Simulation summary

## TaMo3SeTe7 (P3m1)
LDA results
volume: 23.8 Å³/atom

## Cu₃KO₂ (R3̄m)
PBEsol results
calculated smallest direct gap: 1.501 eV

## GeMgO₃ (I4/mcm), at 7.5 gigapascals
LDA results
calculated smallest direct gap: 2.426 eV
lab value: GeMgO3 (Pbca) at ambient pressure: optical gap 5.68 eV (polycrystal, 295 K, diffuse reflectance)

## BiS₂Sb₃Te₄ (Cm)
PET-MAD-S 1.6+D3(BJ) (machine-learned potential) results
volume: 30.4 Å³/atom

## CuHfInO₆Ti (R3)
SevenNet-l3i5 (machine-learned potential) results
remark: without LO-TO splitting
highest zone-center phonon: 629 cm-1

## Fe₃Sn₂V₃ (P6̄m2), +1.5% axial strain in the [0001] direction
PBE results
volume: 14.8 Å³/atom

## Hg₆Ni₁₃Tl₃ (P3̄m1)
PBE results
lattice constant a: 8.634 Å
lattice constant c: 5.251 Å

## AlMg₆NZn₂ (P4/mmm)
PET-OMat-S (machine-learned potential) results
shear modulus (Hill average): 10.10 GPa
Young's modulus (Hill average): 27.71 GPa
elastic constant C11: 83.20 GPa
elastic constant C12: 9.48 GPa
elastic constant C13: 10.88 GPa
elastic constant C33: 96.55 GPa